Au2GeBi2 in P-1, triclinic, (110) surface plane, 7.7 Å thick film by r2SCAN meta-GGA -> electronic DOS in a window of about ±0.2 eV centered on the Fermi energy 0.365 states/eV per atom
Mg4Zn3 in R-3, rhombohedral, neutral magnesium monovacancy (next to 2 Mg and 6 Zn), 28-atom host supercell by GGA-PBEsol -> electronic DOS in a window of about ±0.4 eV centered on the Fermi energy 0.317 states/eV per atom
Sc2Ge2Te5 in Cm, monoclinic by GGA-PBEsol -> bulk modulus K 44 GPa
CaMgAu5 in I-4m2, tetragonal by r2SCAN+D3(BJ)-ATM+SOC -> heat of formation -0.58 eV/atom
NiCu4Al5 in P4/mmm, tetragonal, (101) surface plane, 8.7 Å thick film by r2SCAN meta-GGA -> surface energy σ 1.60 J/m^2
Ta2Cr in I4/mmm, tetragonal, (001) surface plane, 9.7 Å thick film by OFR2 (remark: doubtful: it includes the strain energy of another functional's geometry) -> surface energy σ 2.67 J/m^2
ScCu9Ga2 in C2/m, monoclinic, mercury incorporated on the gallium sublattice, 1 out of 6 by r2SCAN meta-GGA -> substitutional energy 0.35 eV
TlCu3S2 in C2/m, monoclinic by r2SCAN meta-GGA -> unit cell dimension a 14.43 Å, b-axis lattice constant 3.809 Å, lattice parameter c 8.404 Å, theoretical density 7.076 g/cm3, average distance from each atom to its closest neighbor 2.423 Å, ∠(a, c) of the conventional cell 111.0 degrees [experiment: a = 14.63, b = 3.863, c = 8.298 Å (experimental cell quoted from ICSD 23290, on the paper's own axes)]
NbMoS2Se2 in P-1, triclinic, neutral molybdenum-on-selenium antisite defect (next to 2 Mo and 1 Nb), 24-site supercell, all Δμ = 0 relative to the elemental phases by PET-OMat-S (machine-learned potential) (remark: doubtful: it includes the strain energy of another functional's geometry) -> energy of formation 3.92 eV
TaTe2Se2 in Pma2 by HLE17 -> electronic DOS in a window of about ±0.4 eV centered on the Fermi energy 0.311 states/eV per atom
VHfNbC3 in P3m1, (11-20) surface, 9.4 Å film by HSE06 hybrid DFT -> electronic DOS in a window of about ±0.2 eV centered on the Fermi energy 0.303 states/eV per atom
Cr2AlC MAX phase, tantalum incorporated on the chromium sublattice, 1 out of 16 by r2SCAN meta-GGA (remark: doubtful) -> unit cell dimension a 2.866 Å, lattice parameter c 12.83 Å, average bond length at the dopant site (3 nearest neighbors) 2.098 Å, lattice volume change on a per-atom basis 4.771 %
Li3TaO4 in C2/m, monoclinic, (010) surface plane, 6.1 Å thick film by HSE06 hybrid DFT -> average distance from each atom to its closest neighbor 1.902 Å, film thickness (nucleus to nucleus) 5.178 Å, minimum interatomic distance 1.816 Å
MgCdTeSe in Cc by GGA-PBEsol -> bulk modulus K 43 GPa
HfZrVS6 in R3, rhombohedral by DFT-LDA -> electronic DOS in a window of about ±0.2 eV centered on the Fermi energy 0.539 states/eV per atom, spin polarization around the Fermi energy 95.43 %, max. atomic spin moment m_s 0.954 Bohr magnetons
Nb2V3Al in P6_3/mmc, hexagonal by HISS -> electronic DOS in a window of about ±0.4 eV centered on the Fermi energy 0.779 states/eV per atom